formula, space group, system, functional, remark, computed band gap [eV], experimental value
monoclinic BiBr₃, "P2₁/c, No. 14", +1% uniaxial strain along [010], DFT (LDA), -, 2.48, -
rhombohedral CoNi₂Pd₃, "R32, No. 155", -, hybrid DFT (HSE06), -, 0.00, -
monoclinic Mg₂Pb₂P₃As, "C2, No. 5", -, SCAN0, -, 1.75, -
tetragonal Ti₂Ir, "I4/mcm, No. 140", on the lattice of Zr2Ir, LDA (VWN), -, 0.00, -
hexagonal Zr₂Cr₂AlC₃, "P6₃/mmc, No. 194", on the lattice of Ti2Cr2AlC3, PBEsol+DMFT, -, 0.00, -
rhombohedral Ti₂V₃Mo, "R-3m, No. 166", -, HSEsol, -, 0.00, -
monoclinic Au₆Si₂O₇, "P2/c, No. 13", -, rMGGAC, -, 0.00, -
trigonal Ba₃Mn₂FeO₉, "P3m1, No. 156", +0.75% biaxial strain in the (0001) plane, DFT-PBEsol, -, 0.00, -
triclinic C₁₈H₁₂N₄, "P-1, No. 2", at 1.5 GPa, DD-r2SCANH, -, 2.69, -
M'-YTaO₄, "P2/c, No. 13", +1.2% shear strain between [100] and [010], hybrid DFT (HSE06), -, 5.76, "YTaO4 (P2/c): optical gap = 5.1 eV (at an unstated temperature, from absorption and luminescence, on a powder)"
hexagonal BaMnCO₃F₂, "P6₃/m, No. 176", no spin, hybrid DFT (HSE06), -, 0.00, -
orthorhombic Ba₃Mg₆Pt₃Ag₂Au, "Fmm2, No. 42", +3% biaxial strain in the (010) plane, HSE12s, -, 0.00, -
PbCd2HgSe4, Fmm2, -, GW (G0W0@PBEsol), -, 1.73, -
antiperovskite Ti₃InN, -, -, rSCAN, -, 0.00, -
rhombohedral Sr₂BiSbO₆, "R-3, No. 148", at 8 GPa, N12-SX, -, 3.67, -
tetragonal Ti₂Co₃Ni₂Al₃, "P4mm, No. 99", -, AM05, -, 0.00, -
monoclinic C₁₀H₈N₆, "P2₁, No. 4", at 0.5 GPa, HSE06+D3, -, 4.85, -
rhombohedral SnS₂, "R-3m, No. 166", on the lattice of SnSe2, rev-vdW-DF2, -, 0.99, "unstrained SnS2 (P-3m1): band gap = 2.28 eV (single crystal, XPS and inverse photoemission)"
tetragonal CoRu₂Fe, "P4/mmm, No. 123", -, PBEsol+DMFT, -, 0.00, -
trigonal Si₅Ge₆C, "P3m1, No. 156", -1.5% uniaxial strain along [0001], hybrid DFT (HSE06), -, 0.00, -
triclinic InGa₃SbAs₃, "P1, No. 1", on the lattice of InAl3SbAs3, DFT-PBEsol, -, 0.00, -
triclinic C₆H₈N₃O₅Re, "P-1, No. 2", -, rVV10, -, 3.16, -
NaBeAs, P63/mmc, +2% biaxial strain in the (10-10) plane, HSE12s, -, 1.88, -
trigonal GaSF, "P3m1, No. 156", -, GW (G0W0@r2SCAN), -, 5.43, -
tetragonal YbCo₂Ga₂, "I4/mmm, No. 139", -2% biaxial strain in the (001) plane, DFT (LDA), 4f levels left out, 0.00, -
monoclinic Ca₂Au₂Ga₃Al, "Cm, No. 8", at 2 GPa, DFT (r2SCAN), -, 0.00, -
CuIrI6, C2/m, -, HSE06+D3(BJ), -, 0.00, -
CdB2C8N8, P-3m1, -, HSE06+D3(BJ), -, 7.32, -
orthorhombic CoTeMoO₆, "P2₁2₁2, No. 18", -, GW (G0W0@r2SCAN), not the ground state, 2.94, -
Cu4InGaAl2S8, Amm2, -, hybrid DFT (HSE06), -, 2.00, -
monoclinic TaNbVO₆, "Cm, No. 8", spins up-up-down, hybrid DFT (HSE06), -, 1.69, -
Cs4Se2TeS3, Cc, P1 order with 62% unlike pairs, hybrid DFT (HSE06), doubtful: a label or description may not fit the structure that was computed, 1.87, -